Calculated properties

At the PET-OMAD-S (machine-learned potential) level, SnZnAsSb [#160] (+2% uniaxial strain along [1-100], other dimensions held) shows an energy relative to the unstrained cell of 2.995 meV/atom and a uniaxial stress, positive in tension of 1.696 GPa.
According to r²SCAN+SOC, thorium diantimonide (ThSb₂) [#129] has a volume of 30 Å³ per atom. Measurements on it find a volume of 28.97 Å³/atom (diffraction).
According to PBEsol+D3(BJ), AuCuAg [#107] (at 16 GPa) has a density of states within about 0.2 eV of the Fermi level of 0.251 states/eV per atom and a mean Fermi velocity of 10.89 10⁵ m/s.
According to r2SCAN meta-GGA, MoVTaSi₆ [#3] (at 6 GPa) has a density of states within about 0.2 eV of the Fermi level of 0.371 states/eV per atom.